Calculated properties

strontium silver gallium germanide (SrAg2GaGe) in Imm2 was studied in r²SCAN, where its lattice constant a equals 4.259 Å, its lattice constant b equals 4.532 Å, its lattice constant c equals 11.30 Å, its density equals 6.787 g/cm³ and its mean distance to the nearest neighbour equals 2.759 Å.
Within r²SCAN, La2Rh intermetallic in R-3m (under biaxial strain of -1.6% in the (0001) plane) is found to have a lattice constant a of 4.179 Å, a lattice constant c of 19.10 Å, a density of 6.566 g/cm³, a mean distance to the nearest neighbour of 2.861 Å, a shortest distance from Rh to its first shell of neighbours of 2.861 Å and a longest distance from Rh to its first shell of neighbours of 2.861 Å.
Within r²SCAN, AlBAsSb in Pmm2 (under biaxial strain of -1% in the (001) plane) is found to have a lattice constant a of 3.772 Å, a lattice constant b of 3.820 Å, a lattice constant c of 5.705 Å, a density of 4.736 g/cm³, a mean distance to the nearest neighbour of 2.287 Å and a shortest distance from As to its first shell of neighbours of 2.209 Å.
Within r²SCAN, Ba2AuO2Cl in R-3m is found to have a lattice constant a of 4.318 Å, a lattice constant c of 28.99 Å, a density of 5.737 g/cm³, a mean distance to the nearest neighbour of 2.413 Å, a shortest distance from Cl to its first shell of neighbours of 3.340 Å and a longest distance from Cl to its first shell of neighbours of 3.771 Å.
Within r²SCAN, BaSr2ZrAl2O9 in P-3m1 is found to have a lattice constant a of 5.575 Å, a lattice constant c of 6.854 Å, a density of 5.416 g/cm³, a mean distance to the nearest neighbour of 2.091 Å, a shortest distance from Zr to its first shell of neighbours of 2.074 Å and a longest distance from Zr to its first shell of neighbours of 2.074 Å.
Within r²SCAN, Sr4ZnIn intermetallic in P4/mmm is found to have a lattice constant a of 4.011 Å, a lattice constant c of 14.57 Å, a density of 3.761 g/cm³, a mean distance to the nearest neighbour of 3.433 Å, a shortest distance from Zn to its first shell of neighbours of 3.382 Å and a longest distance from Zn to its first shell of neighbours of 3.382 Å.
Within GGA-PBEsol, CaNi4O8 in R-3m is found to have a lattice constant a of 5.653 Å, a lattice constant c of 16.48 Å, a density of 4.399 g/cm³, a mean distance to the nearest neighbour of 1.919 Å and a mean distance from O to its 3 nearest neighbours of 1.899 Å.
Within HSE06+D3, rhombohedral ZnIn2S4 (under biaxial strain of +1% in the (0001) plane) is found to have a lattice constant a of 3.917 Å, a lattice constant c of 36.45 Å, a density of 4.354 g/cm³, a mean distance to the nearest neighbour of 2.440 Å, a shortest distance from Zn to its first shell of neighbours of 2.312 Å and a longest distance from Zn to its first shell of neighbours of 2.614 Å. In experiments on unstrained ZnIn2S4 ((III)a layered polytype, R3m), a = 3.85, c = 37.02 Å (300 K) and the density is 4.42 g/cm³.
Within r²SCAN, InGaSb2 in C222 is found to have a lattice constant a of 3.176 Å, a lattice constant b of 7.992 Å, a lattice constant c of 8.052 Å, a density of 6.956 g/cm³ and a mean distance to the nearest neighbour of 2.895 Å.
Within r²SCAN, YPt2Cu intermetallic in I4/mmm is found to have a lattice constant a of 4.136 Å, a lattice constant c of 7.918 Å, a density of 13.31 g/cm³ and a mean distance to the nearest neighbour of 2.863 Å.
lithium silver bismuth bromide (Li2AgBiBr6) in R3 was studied in r²SCAN, where its lattice constant a equals 7.035 Å, its lattice constant c equals 19.30 Å, its density equals 4.880 g/cm³, its mean distance to the nearest neighbour equals 2.733 Å, its shortest distance from Li to its first shell of neighbours equals 2.669 Å and its longest distance from Li to its first shell of neighbours equals 2.931 Å.
Within r²SCAN, Sr2SnO2SeS in Cm is found to have a lattice constant a of 12.17 Å, a lattice constant b of 3.891 Å, a lattice constant c of 7.172 Å, a density of 4.991 g/cm³, a mean distance to the nearest neighbour of 2.320 Å and a β of the conventional cell of 121.1 °.
Within r²SCAN, TiIrCoAl intermetallic in F-43m (under an applied pressure of 12 GPa) is found to have a lattice constant a of 5.890 Å, a density of 10.60 g/cm³, a mean distance to the nearest neighbour of 2.550 Å, a shortest distance from Ti to its first shell of neighbours of 2.550 Å, a longest distance from Ti to its first shell of neighbours of 2.550 Å and a change in volume of -5.025 %.
Within r²SCAN, rock-salt CdS in Fm-3m (+0.5% uniaxial strain along [111]) is found to have a lattice constant a of 5.463 Å, a density of 5.885 g/cm³, a mean distance to the nearest neighbour of 2.732 Å, a shortest distance from S to its first shell of neighbours of 2.732 Å, a longest distance from S to its first shell of neighbours of 2.732 Å and a mean transverse strain of -0.153 %. As measured, unstrained CdS (Fm-3m) has a = 5.464 Å (powder). As measured, unstrained CdS (hexagonal, P63mc) has a density of 4.82 g/cm³ (298 K).
francium copper chloride (Fr2CuCl5) in P4/mmm was studied in GGA-PBEsol, where its lattice constant a equals 7.184 Å, its lattice constant c equals 5.060 Å, its density equals 4.368 g/cm³ and its mean distance to the nearest neighbour equals 2.629 Å.
Within r²SCAN, Bi2O2S in P-3m1 is found to have a lattice constant a of 3.965 Å, a lattice constant c of 6.800 Å, a density of 8.646 g/cm³ and a mean distance to the nearest neighbour of 2.458 Å.
CClF3 in Cmc21 was studied in HSE06+D3, where its lattice constant a equals 7.281 Å, its lattice constant b equals 9.702 Å, its lattice constant c equals 4.777 Å, its density equals 2.056 g/cm³, its mean distance to the nearest neighbour equals 1.414 Å and its shortest distance from F to its first shell of neighbours equals 1.333 Å.
Within r²SCAN, Cr2Mn3Al intermetallic in P4/mmm (under biaxial strain of +3% in the (001) plane) is found to have a lattice constant a of 2.893 Å, a lattice constant c of 8.379 Å, a density of 7.003 g/cm³, a mean distance to the nearest neighbour of 2.433 Å, a shortest distance from Cr to its first shell of neighbours of 2.388 Å and a longest distance from Cr to its first shell of neighbours of 2.491 Å.
Within r²SCAN, MgYAuGa intermetallic in F-43m is found to have a lattice constant a of 6.880 Å, a density of 7.748 g/cm³ and a mean distance to the nearest neighbour of 2.979 Å.
Within rVV10, hafnium selenide (HfSe2) in R-3m is found to have a lattice constant a of 3.797 Å, a lattice constant c of 19.04 Å, a density of 7.053 g/cm³ and a mean distance to the nearest neighbour of 2.706 Å. In experiments on HfSe2 (P-3m1), the density is 7.46 g/cm³.
Within r²SCAN, cadmium zinc telluride (CdZn2Te3) in Cc (under biaxial strain of +1.5% in the (001) plane) is found to have a lattice constant a of 7.775 Å, a lattice constant b of 13.50 Å, a lattice constant c of 7.591 Å, a density of 5.543 g/cm³, a mean distance to the nearest neighbour of 2.691 Å and a shortest distance from Te to its first shell of neighbours of 2.661 Å.
Within r²SCAN, sodium mercury fluoride (Na3HgF6) in R3 is found to have a lattice constant a of 5.731 Å, a lattice constant c of 15.04 Å, a density of 4.466 g/cm³, a mean distance to the nearest neighbour of 2.207 Å, a shortest distance from F to its first shell of neighbours of 2.178 Å and a longest distance from F to its first shell of neighbours of 2.377 Å.
Within r²SCAN, CoNi4Al5 intermetallic in P4/mmm is found to have a lattice constant a of 2.846 Å, a lattice constant c of 14.38 Å, a density of 6.113 g/cm³ and a mean distance to the nearest neighbour of 2.470 Å.
SiGe in P-6m2 (under biaxial strain of -0.5% in the (0001) plane) was studied in r²SCAN, where its lattice constant a equals 3.886 Å, its lattice constant c equals 6.461 Å, its density equals 3.959 g/cm³, its mean distance to the nearest neighbour equals 2.375 Å, its shortest distance from Ge to its first shell of neighbours equals 2.388 Å and its longest distance from Ge to its first shell of neighbours equals 2.464 Å.
ZrPtGa intermetallic in P6_3/mmc was studied in r²SCAN, where its lattice constant a equals 4.451 Å, its lattice constant c equals 6.004 Å, its density equals 11.48 g/cm³, its mean distance to the nearest neighbour equals 2.705 Å, its shortest distance from Pt to its first shell of neighbours equals 2.570 Å and its longest distance from Pt to its first shell of neighbours equals 2.570 Å.
Within GGA-PBEsol, Ca3Pt2Au in P4/mmm is found to have a lattice constant a of 3.464 Å, a lattice constant c of 10.55 Å, a density of 9.277 g/cm³ and a mean distance to the nearest neighbour of 2.989 Å.
Within GGA-PBEsol, scandium gold oxide (ScAuO2) in P6_3/mmc is found to have a lattice constant a of 3.213 Å, a lattice constant c of 12.13 Å, a density of 8.391 g/cm³, a mean distance to the nearest neighbour of 2.053 Å, a shortest distance from Au to its first shell of neighbours of 2.036 Å and a longest distance from Au to its first shell of neighbours of 2.036 Å.
Within r²SCAN, MgZn4SSe4 in R3m (at 3 GPa) is found to have a lattice constant a of 3.942 Å, a lattice constant c of 48.55 Å, a density of 4.831 g/cm³, a mean distance to the nearest neighbour of 2.395 Å, a shortest distance from Zn to its first shell of neighbours of 2.303 Å and a longest distance from Zn to its first shell of neighbours of 2.425 Å.
Within r²SCAN, YAl2 in P6/mmm (+2% biaxial strain in the (0001) plane) is found to have a lattice constant a of 4.605 Å, a lattice constant c of 3.495 Å, a density of 3.696 g/cm³, a mean distance to the nearest neighbour of 2.833 Å, a shortest distance from Y to its first shell of neighbours of 3.182 Å and a longest distance from Y to its first shell of neighbours of 3.495 Å. Experiment gives unstrained YAl2 (Fd-3m) a density of 3.933 g/cm³ (X-ray density).
rubidium potassium mercury telluride (RbKHgTe) in F-43m was studied in HSE, where its lattice constant a equals 8.550 Å, its density equals 4.811 g/cm³ and its mean distance to the nearest neighbour equals 3.702 Å.
HfTiGe2O8 in I-4 was studied in r²SCAN, where its lattice constant a equals 4.776 Å, its lattice constant c equals 10.41 Å, its density equals 6.987 g/cm³, its mean distance to the nearest neighbour equals 1.820 Å, its shortest distance from Hf to its first shell of neighbours equals 2.091 Å and its longest distance from Hf to its first shell of neighbours equals 2.268 Å.
Within r²SCAN, sodium oxide (NaO3) in Imm2 is found to have a lattice constant a of 3.070 Å, a lattice constant b of 5.430 Å, a lattice constant c of 5.915 Å, a density of 2.391 g/cm³, a mean distance to the nearest neighbour of 1.599 Å and a mean distance from Na to its 6 nearest neighbours of 2.382 Å. Experiment gives it a = 3.507, b = 5.27, c = 5.77 Å (diffraction, on the paper's own axes).